First-principles data

Calculations on the MgCd3HgTe5 (010) surface in Cm (9.2 Å thick film) with HSE06 yield an electron affinity χ of 3.67 eV.
Calculations on IrCo3Ni in Cm with LDA yield a DOS near EF (about ±0.4 eV) of 1.411 states/eV per atom, a spin polarization near EF of -35.64 % and a maximum local spin moment of 1.657 μ_B.
Calculations on BaTiS4 in C2/c with PBEsol yield a calculated band gap of 1.25 eV.
Calculations on the Pd8AuSn2 (001) surface in Immm (12.0 Å thick film) with MACE-MPA-0 (machine-learned potential) yield a specific surface energy of 1.33 J/m^2.
Calculations on Ca2Mg2Cu in R-3m with BLYP yield a DOS near EF (about ±0.2 eV) of 0.607 states/eV per atom.
With r2SCAN, we obtain for a neutral Ca-on-Ga antisite in BaCaPt2Ga2 in P-3m1 (24-atom cell, from the pure elements) an E_form of 0.97 eV.
Calculations on NiCr2S4 in C2/m with PBEsol yield a DOS near EF (about ±0.2 eV) of 0.510 states/eV per atom, a spin polarization near EF of 45.13 % and a maximum local spin moment of 2.239 μ_B. Measurements on NiCr2S4 (C2/m) find an ordered moment of 1.57 μB (for Cr, 1.8 K, powder neutron diffraction).
Calculations on RuIrO4 in Cmmm with PBEsol yield a heat of formation of -1.02 eV per atom.
Calculations on Ni5Pd3Au6Al2 in C2 with r2SCAN yield a calculated band gap of 0.00 eV.
With PBEsol, we obtain for Ga_Zn (site 1 of 3) in Sr4Zn3Si in Pmm2 (1 out of 12) a DOS near EF (about ±0.4 eV) of 0.771 states/eV per atom.
Calculations on the Sr3Si2As4 (001) surface in C2/c (12.4 Å thick film) with r2SCAN yield a specific surface energy of 0.46 J/m^2.
With OFR2, we obtain for SrRhPdP2 in I-4m2 a DOS near EF (about ±0.2 eV) of 0.642 states/eV per atom.
With HSE06, we obtain for the CoAl6Ge2 (10-10) surface in P-62m (23.0 Å thick film) a calculated band gap of 0.00 eV.
With HISS, we obtain for the YbZn2As2 (11-20) surface in P-3m1 (4.1 Å thick film) a valence band maximum below the vacuum level of 5.04 eV.
Calculations on a freestanding sheet of CuAsO2 with TM yield a valence band maximum below the vacuum level of 4.51 eV.
Calculations on Zn_Ga in Cu2Ga2S3Te in C2 (1 out of 8) with r2SCAN+rVV10 yield a calculated maximum bandgap in the neighbourhood of the Fermi energy of 1.033 eV and a calculated E_LUMO − E_HOMO of 0.000 eV.
Calculations on the W2Al (11-20) surface in P-3m1 (13.3 Å thick film) with HSE06 (remark: doubtful: it includes the strain energy of another functional's geometry) yield a specific surface energy of 2.78 J/m^2.
Calculations on the (10-11) surface of MoPd4 in R-3m (7.1 Å film) with r2SCAN+D3(BJ)-ATM yield a work function Φ of 4.78 eV.
Calculations on Si_P (site 1 of 4) in TaNb5P6 in C2 (1 out of 18) with r2SCAN yield a unit-cell parameter a of 4.727 angstrom, a b-axis length of 11.45 angstrom, a unit cell dimension c of 7.465 angstrom, an average nearest-neighbor distance at the 6-coordinate dopant site of 2.573 angstrom and an atomic volume change ΔΩ/Ω0 of 0.339 %.
With r2SCAN, we obtain for ScInAl in P-6m2 a heat of formation of -0.43 eV per atom.
With HSE06, we obtain for NaNiO6I in P312 a calculated minimum direct band gap of 3.412 eV.
With r2SCAN, we obtain for the MgMnZn6 (010) surface in Amm2 (4.1 Å thick film) a net magnetic moment μ of 0.51 Bohr magnetons per atom.
Calculations on Li_Pd in kotulskite (PdTe) (1 out of 16) with PET-OMat-S (machine-learned potential) yield a substitutional energy of -0.74 eV.
Calculations on the TaNb2O6 (001) surface in P42/mnm (4.4 Å thick film) with PBEsol yield a work function Φ of 3.06 eV.